Simulation summary

At the revTPSS level, rhombohedral CrBr3 (remark: it relaxed far from the starting structure) shows a magnetic moment per atom of 0.75 μB/atom. Experiment gives it a saturation moment per atom of 0.7125 μB (single crystal, 2 K, magnetometry).
At the r2SCAN+rVV10 level, rhombohedral TiF3 shows a lattice constant a of 5.070 Å and a c-axis lattice parameter of 13.992 Å. When it is measured, a = 5.44, c = 13.61 Å (VF3 type).
At the SCAN level, SnGeS3 (space group P21/c, #14) shows a calculated smallest valence-to-conduction band separation at the same k-point of 1.90 eV. Experiment gives it a band gap of 2.23 eV.
According to DFT-PBEsol, KTaO3 (space group Pm-3m) (on the r2SCAN structure) (remark: on the structure from r²SCAN, of the electrons alone, at long wavelengths) has a refractive index of 2.34 and a birefringence of 0.000. Experimentally, it has a refractive index of 2.24 (cubic, single crystal, at 623 nm).
At the DFT-PBEsol level, Tl3AsSe3 (space group R3m, #160) shows an isotropic shear modulus of 3.15 GPa, a Young's modulus (isotropic average) of 9.05 GPa, a polycrystalline Poisson's ratio ν of 0.438, a single-crystal elastic constant C11 of 28.5 GPa, a single-crystal elastic constant C12 of 22.0 GPa and a single-crystal elastic constant C13 of 22.0 GPa. Measurements on it find a C11 of 33.9 GPa (acoustic velocity).
At the PBE+D3 level, δ-MoN (space group P63mc, #186) shows a spin magnetic moment of Mo of 0.00 μ_B.
At the DFT-PBE level, Ce6Si4S17 (space group P-1, #2) shows a lattice constant a of 8.994 Å, a lattice parameter b of 10.092 Å, a c-axis lattice parameter of 14.437 Å, a unit-cell parameter α of 82.21 deg, a lattice angle β of 86.43 deg and a unit-cell parameter γ of 89.31 deg.
At the DFT-HSE06 level, chalcopyrite InCuS2 (space group I-42d, #122) shows a calculated smallest valence-to-conduction band separation at the same k-point of 1.29 eV. In experiments on it, the band gap is 1.55 eV (chalcopyrite, single crystal, 4.2 K, photoluminescence).
According to optB88-vdW, sinoite (Si2ON2) has a single-crystal elastic constant C33 of 318 GPa, a single-crystal elastic constant C44 of 135 GPa and a single-crystal elastic constant C66 of 71.8 GPa.
According to G0W0 from r2SCAN, Tl2Te3 (space group Cc, #9) (on the r2SCAN+rVV10 structure) has a calculated smallest valence-to-conduction band separation at the same k-point of 1.13 eV. In the lab, Tl2Te3 (C2/c) shows a band gap of 0.7 eV (single crystal, conductivity and Hall effect).
At the vdW-DF2, Reuss's bound, as under hydrostatic pressure level, ZnBaF4 (space group Cmc21, #36) shows a bulk modulus B0 of 52 GPa.
According to rVV10, wurtzite InN (space group P63mc) has a heat of formation of 0.04 eV atom⁻¹. In the lab, it shows a formation enthalpy of -4.2 kcal/mol (298 K).
At the PBE+D3 level, ilmenite-type BiNaO3 shows a lattice constant a of 5.627 Å and a c-axis lattice parameter of 15.865 Å. As measured, it has a = 5.567, c = 15.989 Å (neutron powder diffraction).
According to vdW-DF3-opt2, HgCs2Cl4 (space group Pnma, #62) has a single-crystal elastic constant C33 of 15.1 GPa, a single-crystal elastic constant C44 of 1.4 GPa and a single-crystal elastic constant C66 of 2.1 GPa.
According to SCAN, spinel Ti2LiO4 (space group Fd-3m, #227) has a lattice constant a of 8.368 Å. Experimentally, it has a = 8.391 Å (diffraction).
At the B3LYP level, alpha-AlO2H shows a heat of formation of -2.51 eV atom⁻¹. In experiments on AlO2H (Pnma), the formation enthalpy is -1998.9 kJ/mol for Al2O3(H2O) (diaspore, 298 K).